Simulation summary

LAK run on ordered Sn₀.₃₇₅Si₀.₆₂₅ (P4̄3m), at 2 GPa finished: hole mass (harmonic mean over directions) = 0.179 m_e
GW (G0W0 from PBE) run on hexagonal La₂O₃ finished: calculated smallest direct gap = 5.292 eV; vs expt.: La2O3 (C-form, Ia-3): optical gap 5.6 eV (film, onset of strong absorption, UV absorption edge)
DFT-PBEsol run on ordered Sn₀.₅Ge₀.₅Se, nanosheet, uniaxially strained in-plane by +0.8%, normal to a shortest lattice vector (remark: without LO-TO splitting) finished: highest zone-center phonon frequency = 224 cm-1
DFT-PBE run on ordered W₀.₁₂₅Mo₀.₈₇₅N (P2/m), under biaxial strain of +1% in the (100) plane finished: volume = 10.2 Å³/atom
PET-OMAD-S (machine-learned potential) run on V₄TaSi₃ (I4/mcm) finished: elastic constant C44 = 79.16 GPa, Poisson's ratio (Hill average) = 0.265, longitudinal speed of sound in a polycrystal = 6.745 km/s, transverse speed of sound in a polycrystal = 3.817 km/s, elastic Debye temperature = 531.4 K
DFT-HSE06 run on AlCoBi₂O₆ (R3) finished: calculated smallest direct gap = 3.233 eV
GFN1-xTB (tight binding) run on Ga₄SbP₃As₂ (Cm) finished: lowest optical phonon at the zone centre (negative if imaginary) = 29.40 cm⁻¹
PBE+D3(BJ) run on hexagonal CdSe, under biaxial strain of +2.4% in the (0001) plane finished: volume = 29.1 Å³/atom; vs expt.: unstrained CdSe (P63mc): volume 28.05 Å³/atom (diffraction)